Calculated properties

Formula, Space group, Case, Theory, Remark, Result, measured
Tb32CdPo31, Pm-3m, -, r²SCAN+rVV10, -, volume 31.3 Å3/atom, -
Fe-Co compound FeCo₃, Pm3̄m, (111) surface, r2SCAN, "on (111), O next to Fe, H to Co and Fe", energy barrier for H₂O dissociation from the molecularly adsorbed state (r²SCAN) 0.75 eV; r2SCAN H₂O(g) dissociative chemisorption barrier 0.22 eV; r2SCAN transition-state energy for H₂O dissociation 0.218 eV, -
BaCuS₃ (barium copper sulfide), P2₁/c, "neutral Cu vacancy, under copper-rich conditions", r2SCAN, -, defect formation energy 0.12 eV, -
Gd2Co2Hg, Cmmm, -, r2SCAN, -, incompressibility 73 GPa, -
Mg₂ZnO₃ (magnesium zinc oxide), P3̄m1, -, r²SCAN+rVV10, -, electron effective mass 0.35 m0, -
ordered CuIn₀.₅Al₀.₅SeS, P1, -, r2SCAN, -, hole effective mass in the heaviest direction 4.22 m0; energy separation between the highest and second-highest valence bands at the VBM k-point 0.10 eV; smallest energy separation to the next band among states near the valence band maximum 0.04 eV; abs(E_v↑ − E_v↓) 0.00 eV, -
ThAl₄C₄ (thorium aluminum carbide), I4/m, (130) surface, RPBE, "on (130), next to C and Th", "activation barrier E_a for dissociating gaseous H₂ on the surface, calculated with the RPBE functional 0.347 eV; E_TS for H₂ dissociation in RPBE 0.35 eV; dissociative chemisorption energy of H₂ with fragments on neighbouring sites at the RPBE level -0.50 eV", -
Sr₂RuNbO₆ (strontium ruthenium niobium oxide), P4/mbm, -, r2SCAN, -, formation enthalpy -2.67 eV atom⁻¹, -
γ-GaSe, R3m, -, vdW-DF3-opt2, -, volume 24.8 Å3/atom, GaSe (P63/mmc): volume 24.24 Å³/atom (diffraction)
ordered Hf₀.₅Ti₀.₅C, R3̄m, compare: mixture, LDA, -, LDA equilibrium volume 10.83 Å3/atom; energy of formation ΔE_f (DFT-LDA) -0.929 eV atom⁻¹, -
BaGa₂O₄ (barium gallium oxide), Pmmn, spin-paired calculation, r2SCAN, -, formation enthalpy -2.35 eV atom⁻¹, -
Fe-Co compound Fe₉Co₇, Pm3̄m, -, r²SCAN+rVV10, -, magnetization M 2.40 μ_B/atom, -
Mg-Ti-Pt compound MgTiPt₂, Fm3̄m, (221) surface, r2SCAN, -, work function φ 4.17 eV, -
Bi₂FeO₆ (bismuth iron oxide), P321, (101̄1) surface, r²SCAN+U+rVV10, -, surface energy σ 1.04 J m⁻², -
TiNbSe₅ (titanium niobium selenide), P1̄, -, r²SCAN+rVV10, -, formation enthalpy -0.99 eV atom⁻¹, -
Ta2Si, Fddd, (010) surface, r2SCAN, -, work function φ 4.02 eV, -